DFT results

- Se4 Sn2 Sr1 (space group No. 43): HSE06+D3 (remark: it relaxed far from the starting structure) mean atomic volume 28 A^3/atom [experiment: volume = 28.99 Å³/atom (293 K, diffraction)]